Computed values

Crystal  Space group  Case  Theory  Result  measured
rhombohedral Ga₇P₆As  R3m, no. 160  -  r2SCAN  wavenumber of the lowest-lying optical phonon at the Brillouin zone centre (negative if imaginary) 44.38 cm-1; Tr(κ_L)/3 at room temperature 48.35 W/m-K; basal-plane (⊥ c) lattice thermal conductivity at room temperature 54.60 W/m-K; κ_L,c(300 K) 35.85 W/m-K; orientation-averaged phonon thermal conductivity at room temperature for isotopically pure material 50.89 W/m-K  -
monoclinic Ba₂SrCaS₄  P2/m, no. 10  -  r2SCAN  wavenumber of the lowest-lying optical phonon at the Brillouin zone centre (negative if imaginary) 69.83 cm-1  -
Cd5Hg2S6Se  Imm2  +1% uniaxial strain along [100]  HSE06  wavenumber of the lowest-lying optical phonon at the Brillouin zone centre (negative if imaginary) 24.46 cm-1  -
monoclinic Cu₂HgSnSTe₃  Cm, no. 8  -  PET-OMat-S (machine-learned potential)  wavenumber of the lowest-lying optical phonon at the Brillouin zone centre (negative if imaginary) 33.90 cm-1  -
rhombohedral RuCo₂Ni₂  R3̄m, no. 166  -0.8% biaxial strain in the (0001) plane  PBEsol  wavenumber of the lowest-lying optical phonon at the Brillouin zone centre (negative if imaginary) 87.91 cm-1  -
monoclinic PbTiO₃  P2₁/m, no. 11  +3% biaxial strain in the (100) plane  PBEsol  wavenumber of the lowest-lying optical phonon at the Brillouin zone centre (negative if imaginary) 39.88 cm-1; mean electronic dielectric constant ε_∞ 5.285; n_avg (long-wavelength limit, mean over directions) 2.299  unstrained PbTiO3 (P4mm): electronic permittivity = 6.25, refractive index = 2.6977 (at 589 nm)
tetragonal Ba₂GeO₄  I4/mmm, no. 139  +2% uniaxial strain along [001], other dimensions held  HISS  wavenumber of the lowest-lying optical phonon at the Brillouin zone centre (negative if imaginary) 104.1 cm-1  -
ZrTaSi  P-62m  -  MACE-MPA-0 (machine-learned potential)  wavenumber of the lowest-lying optical phonon at the Brillouin zone centre (negative if imaginary) 106.6 cm-1  -
cubic Laves phase TiCo₂  -  +3.6% shear strain between [001] and [110]  PET-MAD-S 1.6 (machine-learned potential)  wavenumber of the lowest-lying optical phonon at the Brillouin zone centre (negative if imaginary) 23.34 cm-1  -
YAlO3  Pnma  -  r2SCAN+D3(BJ)  wavenumber of the lowest-lying optical phonon at the Brillouin zone centre (negative if imaginary) 132.4 cm-1; mean electronic dielectric constant ε_∞ 3.846; n_avg (long-wavelength limit, mean over directions) 1.961  electronic permittivity = 3.677 (orthorhombic distorted perovskite (Pbnm), single crystal, along a, 300 K, spectroscopic ellipsometry), refractive index = 1.938 (orthorhombic, single crystal, at 589 nm, birefringent)
tetragonal Ta₄NbW₅  P4/mmm, no. 123  -  PBEsol  wavenumber of the lowest-lying optical phonon at the Brillouin zone centre (negative if imaginary) 42.04 cm-1  -
trigonal Rb₂KAt₃  P3̄m1, no. 164  -  r2SCAN  wavenumber of the lowest-lying optical phonon at the Brillouin zone centre (negative if imaginary) 31.51 cm-1; mean electronic dielectric constant ε_∞ 2.948; n_avg (long-wavelength limit, mean over directions) 1.717; linear birefringence (e-ray index minus o-ray index) 0.001  -